* Zn3SSeTe (010) surface (space group No. 8), t_film = 6.1 Å: PBE+D3(BJ) ionization potential (IP) 5.62 eV
* InGaAlAs3 (100) surface (space group No. 44), t_film = 8.2 Å: HSE06@PBE ionization potential (IP) 5.34 eV
* Al2PAs (space group P3m1), (11-20) surface, 5.9 Å film: DFT-PBE ionization potential (IP) 5.68 eV
* tetragonal STO (100) surface (space group No. 140), t_film = 8.2 Å: DFT-PBEsol (remark: doubtful: the cells may differ in a second way, such as a distortion that only some of them made, so their differences needn't come from the stated change) ionization potential (IP) 6.21 eV; vs lab value: SrTiO3 (cubic perovskite, Pm-3m): ionisation energy 7.5 eV ((001) face, photoelectron spectroscopy)